{"compound": "AlGaNP", "space_group": "P3m1, No. 156", "method": "r2SCAN+rVV10", "average volume per atom [Å^3/atom]": 15.4}
{"compound": "tetragonal SrHfO3", "space_group": "I4/mcm", "method": "WC", "average volume per atom [Å^3/atom]": 13.5}
{"compound": "delafossite CuLaO2", "space_group": "R-3m, No. 166", "method": "GGA-PBE", "average volume per atom [Å^3/atom]": 18.4, "measured": "volume 18.10 Å³/atom (diffraction)"}
{"compound": "Al2Ga4Cr6Y", "space_group": "Immm, No. 71", "method": "GGA-PBE", "average volume per atom [Å^3/atom]": 14.7}
{"compound": "GaIn3Te2Se2", "space_group": "C2, No. 5", "system": "-2.4% uniaxial strain along [001]", "method": "r²SCAN", "average volume per atom [Å^3/atom]": 30.5}
{"compound": "Ga5BAs6", "space_group": "P3m1, No. 156", "method": "GGA-PBEsol", "average volume per atom [Å^3/atom]": 21.5}
{"compound": "SnGe2O6", "space_group": "C222, No. 21", "method": "rigid-ion Morse (force field)", "average volume per atom [Å^3/atom]": 19.2}
{"compound": "Au6Cs4S5", "space_group": "P31m, No. 157", "system": "+1.5% biaxial strain in the (0001) plane", "method": "PET-MAD-S 1.6+D3(BJ) (machine-learned potential)", "average volume per atom [Å^3/atom]": 31.9, "measured": "unstrained Au6Cs4S5 (P31m): volume 32.04 Å³/atom (diffraction)"}
{"compound": "Ga2TeSe", "space_group": "Cm, No. 8", "method": "LDA", "average volume per atom [Å^3/atom]": 26.5}
{"compound": "Fe2SeTe", "space_group": "Pmmn, No. 59", "method": "SevenNet-0 (machine-learned potential)", "remark": "doubtful: it relaxed to a cell whose proportions differ from the given one's by over 8%", "average volume per atom [Å^3/atom]": 16.7}
{"compound": "SnGeSi6", "space_group": "P-42m, No. 111", "method": "SevenNet-l3i5 (machine-learned potential)", "average volume per atom [Å^3/atom]": 22.5}
{"compound": "RbCuInN2", "space_group": "P-4m2", "method": "GGA-PBE", "average volume per atom [Å^3/atom]": 20.4}
{"compound": "ZnSiO3", "space_group": "C2/m, No. 12", "system": "+1% uniaxial strain along [010]", "method": "LDA", "average volume per atom [Å^3/atom]": 9.2, "measured": "unstrained ZnSiO3 (C2/c): volume 11.05 Å³/atom (diffraction)"}
{"compound": "ZnMgO2", "space_group": "C2/m, No. 12", "system": "-1.2% uniaxial strain along [100]", "method": "MACE-MPA-0 (machine-learned potential)", "average volume per atom [Å^3/atom]": 9.9}
{"compound": "Cr5TaN6", "space_group": "P-6m2, No. 187", "system": "at 3 GPa", "method": "GGA-PBE", "average volume per atom [Å^3/atom]": 8.5}
{"compound": "MnCo3", "space_group": "P4/mmm", "method": "MEAM (force field)", "average volume per atom [Å^3/atom]": 11.2}
{"compound": "zinc-blende AlAs", "space_group": "F-43m", "system": "-1% biaxial strain in the (111) plane", "method": "GGA-PBE", "average volume per atom [Å^3/atom]": 23.2, "measured": "unstrained AlAs (F-43m): volume 22.67 Å³/atom (diffraction)"}
{"compound": "CdAlGaTe4", "space_group": "I-4", "method": "PET-MAD-S 1.6 (machine-learned potential)", "average volume per atom [Å^3/atom]": 32.9}
{"compound": "HfCuBaO4", "space_group": "I4mm, No. 107", "system": "at 8 GPa", "method": "PET-OMAD-S (machine-learned potential)", "average volume per atom [Å^3/atom]": 12.5}
{"compound": "SbO2F", "space_group": "P4/mmm, No. 123", "method": "CHGNet 0.3.0 (machine-learned potential)", "average volume per atom [Å^3/atom]": 15.4}
{"compound": "Sn3GeSi2N8", "space_group": "Pm", "method": "GGA-PBEsol", "average volume per atom [Å^3/atom]": 13.4}
{"compound": "Ni3ZrGeSi3", "space_group": "Pm, No. 6", "method": "r²SCAN", "average volume per atom [Å^3/atom]": 14.0}
{"compound": "Ca3BN2Br3", "space_group": "R32", "system": "+1% biaxial strain in the (0001) plane", "method": "PET-MAD-S 1.6 (machine-learned potential)", "average volume per atom [Å^3/atom]": 25.2}
{"compound": "TiZrCa2O6", "space_group": "P4/mmm, No. 123", "method": "SevenNet-l3i5 (machine-learned potential)", "average volume per atom [Å^3/atom]": 13.2}
{"compound": "Al2CuPd4Li", "space_group": "R-3m, No. 166", "method": "GGA-PBEsol", "average volume per atom [Å^3/atom]": 13.3}
{"compound": "Ge2Sb2Se5", "space_group": "Cm", "method": "LDA", "average volume per atom [Å^3/atom]": 24.6}
{"compound": "SnSiC2", "space_group": "P-4m2", "system": "-0.5% biaxial strain in the (100) plane", "method": "LDA", "average volume per atom [Å^3/atom]": 12.5}
{"compound": "Zn3SeTe2", "space_group": "C2/m, No. 12", "method": "LDA", "average volume per atom [Å^3/atom]": 20.9}
{"compound": "InGaAs2", "space_group": "P3m1", "method": "GGA-PBEsol", "average volume per atom [Å^3/atom]": 25.5}
{"compound": "HfTi5CN5", "space_group": "Cm, No. 8", "system": "-0.5% uniaxial strain along [100]", "method": "PET-MAD-S 1.6 (machine-learned potential)", "average volume per atom [Å^3/atom]": 10.0}
{"compound": "TiSiC2", "space_group": "P63mc, No. 186", "method": "r²SCAN", "average volume per atom [Å^3/atom]": 11.7}
{"compound": "BiSeBr", "space_group": "Pnma, No. 62", "method": "LDA", "average volume per atom [Å^3/atom]": 28.4}